Computed values

crystal  symmetry  system  theory  remark  result  measured
NiCo2Fe  P4/mmm  under biaxial strain of +3.6% in the (001) plane, other dimensions fixed  DFT-PBEsol  -  density of states within about 0.2 eV of the Fermi energy 1.171 states/eV per atom; ⟨vF⟩ 2.704 10⁵ m/s; spin polarization ratio near the Fermi energy -71.38 %; largest atomic spin magnetic moment 2.534 μB; strain energy 37.88 meV atom⁻¹; direction-averaged in-plane stress σip (positive for tension) 14.87 GPa  -
KNa2Te3  P-62m  -  r²SCAN+D3(BJ)  -  density of states within about 0.4 eV of the Fermi energy 0.398 states/eV per atom  -
CoMnV2Sb2  R3m  -  PBE+U  -  volume 16.5 A^3/atom  -
Ge3Si3N8  C2  +2% isotropic strain within the (010) plane  DFT-PBEsol  -  strain energy 7.930 meV atom⁻¹; direction-averaged in-plane stress σip (positive for tension) 6.178 GPa  -
CuAlCr2Se6  R3  -  MACE-MPA-0 (machine-learned potential)  -  G_VRH 15.77 GPa; Hill Young's modulus EH 41.62 GPa; single-crystal elastic constant C11 87.15 GPa; single-crystal elastic constant C12 30.11 GPa; single-crystal elastic constant C13 21.44 GPa; single-crystal elastic constant C33 45.89 GPa  -
NbTaLi2O6  R3  ordered, space group R3, 40% unlike pairs  DFT (LDA)  -  volume 10.7 A^3/atom  -
HMnSe2  Cmcm  -  PET-OMat-S (machine-learned potential)  without LO-TO splitting  ω_max(Γ) 952 1/cm  -
CrVS4  P-6m2  +1.5% biaxial strain in the (0001) plane  rev-vdW-DF2  -  net magnetization 0.11 μB per atom  -
YGdTe2  P-6m2  -  SevenNet-l3i5 (machine-learned potential)  -  minimum optical phonon frequency ω_min at the Γ point (imaginary modes negative) 78.10 1/cm  -
beta-SbO2  C2/c  +3% uniaxial strain along [100], other dimensions held  HSE06@PBE  -  calculated Eg^dir 3.214 eV  unstrained SbO2 (Pna21): band gap = 3.26 eV (powder, UV-vis absorption at room temperature)
PbSi3C3Sn  R3m  -  DFT-r2SCAN  doubtful: it includes the strain energy of another functional's geometry  ΔEf -0.05 eV atom⁻¹  -
GaAu5  R32  -  DFT-r2SCAN  doubtful: it includes the strain energy of another functional's geometry  ΔEf -0.03 eV atom⁻¹  -
Ba2ZrPbO6  P4/mmm  -  DFT-r2SCAN  -  volume 15.3 A^3/atom  -
MoWO6  P2_1/m  ε_[001] = -1.5%, uniaxial  MACE-MPA-0 (machine-learned potential)  -  strain energy 1.552 meV atom⁻¹; uniaxial stress (+ tensile, − compressive) -2.232 GPa  -
NiCoHfSi2  I-4m2  +0.75% isotropic strain within the (100) plane  DFT-PBE  -  net magnetization 0.15 μB per atom  -
NbSi  Cmmm  using the ZrSi cell parameters  SCAN  -  density of states within about 0.2 eV of the Fermi energy 0.584 states/eV per atom  -
ZnCdO2  Cm  -2% isotropic strain within the (001) plane  PET-MAD-S 1.6 (machine-learned potential)  -  strain energy 2.527 meV atom⁻¹; direction-averaged in-plane stress σip (positive for tension) -1.489 GPa  -
MnBN2  P-6m2  -  DFT-PBE  -  electronic DOS g(EF) 0.164 states/eV per atom; ⟨vF⟩ 0.818 10⁵ m/s  -
In2GeSiO7  Cm  -  SevenNet-0+D3(BJ) (machine-learned potential)  -  volume 12.7 A^3/atom  -
TiSiC2  P3m1  -  DFT-PBEsol  without LO-TO splitting  ω_max(Γ) 821 1/cm  -
CdF2 (cadmium fluoride)  P3_121  -  DFT-PBEsol  -  ΔE (vs. P6222 phase) -90.35 meV atom⁻¹  -
Pb2GeSi5  Cm  -  WC  doubtful  density of states within about 0.2 eV of the Fermi energy 0.090 states/eV per atom  -
CuAu-ordered GaInP2  -  -  DFT-PBE  -  lattice parameter a 4.042 Å; lattice parameter c 5.766 Å; ρ 4.346 g/cc; average nearest-neighbor distance ⟨dNN⟩ 2.449 Å  -
Co2Ta  Fd-3m  using the HfCo2 cell parameters  DFT-PBE  -  net magnetization 0.29 μB per atom  -